Simulation summary

We ran Boltzmann equation in r2SCAN+rVV10 on kesterite ZnCu2GeS4 and found that its coherence fraction κ_C/(κ_P + κ_C) at room temperature from r2SCAN BTE calculations is 1.45 %, its anisotropy factor κ_lat(max)/κ_lat(min) at room temperature from the BTE with the r2SCAN meta-GGA is 1.01, its lattice contribution to the thermal conductivity along the least conducting axis at room temperature, calculated by solving the BTE with the r²SCAN functional is 9.13 W/(m K), its average phonon broadening relative to mode frequency at room temperature from the BTE with the r2SCAN functional is 2.35 % and its r2SCAN BTE lattice thermal conductivity at room temperature, averaged over x, y and z is 9.21 W/(m K).
When Y2SrO4 (Pnma) is calculated with Boltzmann equation in r2SCAN, the coherence fraction κ_C/(κ_P + κ_C) at room temperature from r2SCAN BTE calculations is 10.63 %, the anisotropy factor κ_lat(max)/κ_lat(min) at room temperature from the BTE with the r2SCAN meta-GGA is 2.45, the r2SCAN phonon thermal conductivity κ_ph in the direction of poorest heat conduction at room temperature is 2.93 W/(m K), the average phonon broadening relative to mode frequency at room temperature from the BTE with the r2SCAN functional is 2.39 % and the r2SCAN BTE lattice thermal conductivity at room temperature, averaged over x, y and z is 4.41 W/(m K). When it is measured, the thermal conductivity is 7.6 W/(m K) (polycrystal, 99% dense, 300 K, laser flash with DSC heat capacity).
We ran Boltzmann equation in r2SCAN on Sc4Sr3O9 (R3) and found that its coherence fraction κ_C/(κ_P + κ_C) at room temperature from r2SCAN BTE calculations is 30.02 %, its ratio of the largest to the smallest principal lattice thermal conductivity at room temperature calculated with r2SCAN is 1.24, its r2SCAN phonon thermal conductivity κ_ph in the direction of poorest heat conduction at room temperature is 2.05 W/(m K), its average frequency-normalised phonon broadening at room temperature at the r2SCAN level is 3.8 % and its r2SCAN BTE lattice thermal conductivity at room temperature, averaged over x, y and z is 2.21 W/(m K).
When Al4PbO7 (C2/c) is calculated with Boltzmann equation in r2SCAN, the coherence fraction κ_C/(κ_P + κ_C) at room temperature from r2SCAN BTE calculations is 11.85 %, the average frequency-normalised phonon broadening at room temperature at the r2SCAN level is 1.5 % and the average lattice thermal conductivity at room temperature (r2SCAN) is 5.01 W/(m K).
When ilmenite-type ZnTiO3 (R-3) is calculated with Boltzmann equation in r2SCAN, the coherence fraction κ_C/(κ_P + κ_C) at room temperature from r2SCAN BTE calculations is 9.06 %, the anisotropy factor κ_lat(max)/κ_lat(min) at room temperature from the BTE with the r2SCAN meta-GGA is 1.22, the r2SCAN phonon thermal conductivity κ_ph in the direction of poorest heat conduction at room temperature is 5.35 W/(m K), the average phonon broadening relative to mode frequency at room temperature from the BTE with the r2SCAN functional is 3.19 % and the r2SCAN BTE lattice thermal conductivity at room temperature, averaged over x, y and z is 6.15 W/(m K).
We ran Boltzmann equation in r2SCAN on RbSb (P212121) and found that its coherence fraction κ_C/(κ_P + κ_C) at room temperature from r2SCAN BTE calculations is 27.31 %, its anisotropy factor κ_lat(max)/κ_lat(min) at room temperature from the BTE with the r2SCAN meta-GGA is 1.99, its lattice contribution to the thermal conductivity along the least conducting axis at room temperature, calculated by solving the BTE with the r²SCAN functional is 0.23 W/(m K), its average phonon broadening relative to mode frequency at room temperature from the BTE with the r2SCAN functional is 4.54 % and its r2SCAN BTE lattice thermal conductivity at room temperature, averaged over x, y and z is 0.32 W/(m K).
We ran Boltzmann equation in r2SCAN on In2TeO6 (P321) and found that its coherence fraction κ_C/(κ_P + κ_C) at room temperature from r2SCAN BTE calculations is 4.70 %, its anisotropy factor κ_lat(max)/κ_lat(min) at room temperature from the BTE with the r2SCAN meta-GGA is 1.05, its lattice contribution to the thermal conductivity along the least conducting axis at room temperature, calculated by solving the BTE with the r²SCAN functional is 8.16 W/(m K), its average phonon broadening relative to mode frequency at room temperature from the BTE with the r2SCAN functional is 1.16 % and its average lattice thermal conductivity at room temperature (r2SCAN) is 8.3 W/(m K).
We ran Boltzmann equation in r2SCAN on Mg2BN2Br (C2/c) and found that its coherence fraction κ_C/(κ_P + κ_C) at room temperature from r2SCAN BTE calculations is 6.34 %, its anisotropy factor κ_lat(max)/κ_lat(min) at room temperature from the BTE with the r2SCAN meta-GGA is 1.18, its lattice contribution to the thermal conductivity along the least conducting axis at room temperature, calculated by solving the BTE with the r²SCAN functional is 4.07 W/(m K), its average phonon broadening relative to mode frequency at room temperature from the BTE with the r2SCAN functional is 1.93 % and its r2SCAN BTE lattice thermal conductivity at room temperature, averaged over x, y and z is 4.45 W/(m K).
We ran Boltzmann equation in r2SCAN on SnLuSbO6 (P312) and found that its coherence fraction κ_C/(κ_P + κ_C) at room temperature from r2SCAN BTE calculations is 1.00 %, its anisotropy factor κ_lat(max)/κ_lat(min) at room temperature from the BTE with the r2SCAN meta-GGA is 1.19, its r2SCAN phonon thermal conductivity κ_ph in the direction of poorest heat conduction at room temperature is 12.85 W/(m K), its average phonon broadening relative to mode frequency at room temperature from the BTE with the r2SCAN functional is 0.80 % and its r2SCAN BTE lattice thermal conductivity at room temperature, averaged over x, y and z is 14.51 W/(m K).
We ran Boltzmann equation in r2SCAN+rVV10 on Cu3AsTe4 (I-42m) and found that its coherence fraction κ_C/(κ_P + κ_C) at room temperature from r2SCAN BTE calculations is 1.52 % and its average frequency-normalised phonon broadening at room temperature from r2SCAN including dispersion interactions is 1.4 %.
We ran Boltzmann equation in r2SCAN on CaMgF4 (C2/c) and found that its coherence fraction κ_C/(κ_P + κ_C) at room temperature from r2SCAN BTE calculations is 15.73 %, its anisotropy factor κ_lat(max)/κ_lat(min) at room temperature from the BTE with the r2SCAN meta-GGA is 1.40, its lattice contribution to the thermal conductivity along the least conducting axis at room temperature, calculated by solving the BTE with the r²SCAN functional is 3.52 W/(m K), its average phonon broadening relative to mode frequency at room temperature from the BTE with the r2SCAN functional is 3.13 % and its average lattice thermal conductivity at room temperature (r2SCAN) is 4.28 W/(m K).
When MgSO4 (Cmcm) is calculated with Boltzmann equation in r2SCAN, the coherence fraction κ_C/(κ_P + κ_C) at room temperature from r2SCAN BTE calculations is 3.15 %, the anisotropy factor κ_lat(max)/κ_lat(min) at room temperature from the BTE with the r2SCAN meta-GGA is 1.78, the r2SCAN phonon thermal conductivity κ_ph in the direction of poorest heat conduction at room temperature is 7.10 W/(m K), the average phonon broadening relative to mode frequency at room temperature from the BTE with the r2SCAN functional is 1.52 % and the r2SCAN BTE lattice thermal conductivity at room temperature, averaged over x, y and z is 9.23 W/(m K).
When double perovskite WZnBa2O6 is calculated with Boltzmann equation in r2SCAN, the coherence fraction κ_C/(κ_P + κ_C) at room temperature from r2SCAN BTE calculations is 7.12 %, the anisotropy factor κ_lat(max)/κ_lat(min) at room temperature from the BTE with the r2SCAN meta-GGA is 1.00, the lattice contribution to the thermal conductivity along the least conducting axis at room temperature, calculated by solving the BTE with the r²SCAN functional is 4.53 W/(m K), the average phonon broadening relative to mode frequency at room temperature from the BTE with the r2SCAN functional is 2.24 % and the average lattice thermal conductivity at room temperature (r2SCAN) is 4.53 W/(m K).
When MgTeO4 (P2/c) is calculated with Boltzmann equation in r2SCAN, the coherence fraction κ_C/(κ_P + κ_C) at room temperature from r2SCAN BTE calculations is 2.26 %, the anisotropy factor κ_lat(max)/κ_lat(min) at room temperature from the BTE with the r2SCAN meta-GGA is 1.65, the lattice contribution to the thermal conductivity along the least conducting axis at room temperature, calculated by solving the BTE with the r²SCAN functional is 10.30 W/(m K), the average phonon broadening relative to mode frequency at room temperature from the BTE with the r2SCAN functional is 1.02 % and the average lattice thermal conductivity at room temperature (r2SCAN) is 12.6 W/(m K).
When ZnCd2Se3 (Cc) is calculated with Boltzmann equation in r2SCAN+rVV10, the coherence fraction κ_C/(κ_P + κ_C) at room temperature from r2SCAN BTE calculations is 3.35 %, the anisotropy factor κ_lat(max)/κ_lat(min) at room temperature from the BTE with the r2SCAN meta-GGA is 1.14, the lattice contribution to the thermal conductivity along the least conducting axis at room temperature, calculated by solving the BTE with the r²SCAN functional is 3.92 W/(m K), the average phonon broadening relative to mode frequency at room temperature from the BTE with the r2SCAN functional is 2.32 % and the r2SCAN BTE lattice thermal conductivity at room temperature, averaged over x, y and z is 4.13 W/(m K). In the lab, ZnCd2Se3 (alloy, P63mc) shows a thermal conductivity of 2.449 W/(m K) (295 K, photopyroelectric diffusivity and effusivity).
We ran Boltzmann equation in r2SCAN+D4 on Y2Te5 (Cmcm) and found that its coherence fraction κ_C/(κ_P + κ_C) at room temperature from r2SCAN BTE calculations is 9.00 % and its average frequency-normalised phonon broadening at room temperature from r2SCAN including dispersion interactions is 1.7 %.
When ScRbO2 (P63/mmc) is calculated with Boltzmann equation in r2SCAN, the coherence fraction κ_C/(κ_P + κ_C) at room temperature from r2SCAN BTE calculations is 2.00 %, the anisotropy factor κ_lat(max)/κ_lat(min) at room temperature from the BTE with the r2SCAN meta-GGA is 1.40, the lattice contribution to the thermal conductivity along the least conducting axis at room temperature, calculated by solving the BTE with the r²SCAN functional is 7.15 W/(m K), the average phonon broadening relative to mode frequency at room temperature from the BTE with the r2SCAN functional is 2.40 %, the r2SCAN BTE lattice thermal conductivity at room temperature, averaged over x, y and z is 9.05 W/(m K) and the isotropically averaged lattice contribution to the thermal conductivity for a crystallite size of 20 nm at room temperature (DFT, r2SCAN) is 4.4 W/(m K).
We ran Boltzmann equation in r2SCAN on SrS2 (I4/mcm) and found that its coherence fraction κ_C/(κ_P + κ_C) at room temperature from r2SCAN BTE calculations is 3.49 %, its ratio of the largest to the smallest principal lattice thermal conductivity at room temperature calculated with r2SCAN is 1.12, its r2SCAN phonon thermal conductivity κ_ph in the direction of poorest heat conduction at room temperature is 4.31 W/(m K), its average frequency-normalised phonon broadening at room temperature at the r2SCAN level is 1.9 % and its r2SCAN BTE lattice thermal conductivity at room temperature, averaged over x, y and z is 4.65 W/(m K).
When MgNa2SiO4 (Pc) is calculated with Boltzmann equation in r2SCAN, the coherence fraction κ_C/(κ_P + κ_C) at room temperature from r2SCAN BTE calculations is 8.29 %, the anisotropy factor κ_lat(max)/κ_lat(min) at room temperature from the BTE with the r2SCAN meta-GGA is 1.48, the lattice contribution to the thermal conductivity along the least conducting axis at room temperature, calculated by solving the BTE with the r²SCAN functional is 5.01 W/(m K), the average phonon broadening relative to mode frequency at room temperature from the BTE with the r2SCAN functional is 2.20 % and the r2SCAN BTE lattice thermal conductivity at room temperature, averaged over x, y and z is 6.06 W/(m K).
When ordered Cd0.25Zn0.75O (P3m1) is calculated with Boltzmann equation in r2SCAN, the coherence fraction κ_C/(κ_P + κ_C) at room temperature from r2SCAN BTE calculations is 1.00 %, the anisotropy factor κ_lat(max)/κ_lat(min) at room temperature from the BTE with the r2SCAN meta-GGA is 2.22, the lattice contribution to the thermal conductivity along the least conducting axis at room temperature, calculated by solving the BTE with the r²SCAN functional is 6.96 W/(m K), the average phonon broadening relative to mode frequency at room temperature from the BTE with the r2SCAN functional is 1.30 %, the r2SCAN BTE lattice thermal conductivity at room temperature, averaged over x, y and z is 12.65 W/(m K) and the isotropically averaged lattice contribution to the thermal conductivity for a crystallite size of 20 nm at room temperature (DFT, r2SCAN) is 5.1 W/(m K).
When InO (I4/mmm) is calculated with Boltzmann equation in r2SCAN, the coherence fraction κ_C/(κ_P + κ_C) at room temperature from r2SCAN BTE calculations is 1.23 %, the anisotropy factor κ_lat(max)/κ_lat(min) at room temperature from the BTE with the r2SCAN meta-GGA is 1.24, the lattice contribution to the thermal conductivity along the least conducting axis at room temperature, calculated by solving the BTE with the r²SCAN functional is 20.37 W/(m K), the average phonon broadening relative to mode frequency at room temperature from the BTE with the r2SCAN functional is 1.85 % and the average lattice thermal conductivity at room temperature (r2SCAN) is 23.56 W/(m K).
When InZnAsS (R3m) is calculated with Boltzmann equation in r2SCAN+rVV10, the coherence fraction κ_C/(κ_P + κ_C) at room temperature from r2SCAN BTE calculations is 1.15 %, the anisotropy factor κ_lat(max)/κ_lat(min) at room temperature from the BTE with the r2SCAN meta-GGA is 1.03, the lattice contribution to the thermal conductivity along the least conducting axis at room temperature, calculated by solving the BTE with the r²SCAN functional is 8.49 W/(m K), the average phonon broadening relative to mode frequency at room temperature from the BTE with the r2SCAN functional is 3.27 % and the r2SCAN BTE lattice thermal conductivity at room temperature, averaged over x, y and z is 8.57 W/(m K).
When ilmenite SnCdO3 is calculated with Boltzmann equation in r2SCAN, the coherence fraction κ_C/(κ_P + κ_C) at room temperature from r2SCAN BTE calculations is 2.85 %, the anisotropy factor κ_lat(max)/κ_lat(min) at room temperature from the BTE with the r2SCAN meta-GGA is 1.46, the lattice contribution to the thermal conductivity along the least conducting axis at room temperature, calculated by solving the BTE with the r²SCAN functional is 6.38 W/(m K), the average phonon broadening relative to mode frequency at room temperature from the BTE with the r2SCAN functional is 1.71 % and the average lattice thermal conductivity at room temperature (r2SCAN) is 8.3 W/(m K).
When M'-YTaO4 (P2/c) is calculated with Boltzmann equation in r2SCAN, the coherence fraction κ_C/(κ_P + κ_C) at room temperature from r2SCAN BTE calculations is 5.07 %, the anisotropy factor κ_lat(max)/κ_lat(min) at room temperature from the BTE with the r2SCAN meta-GGA is 1.67, the lattice contribution to the thermal conductivity along the least conducting axis at room temperature, calculated by solving the BTE with the r²SCAN functional is 4.72 W/(m K), the average phonon broadening relative to mode frequency at room temperature from the BTE with the r2SCAN functional is 1.86 % and the average lattice thermal conductivity at room temperature (r2SCAN) is 6.52 W/(m K).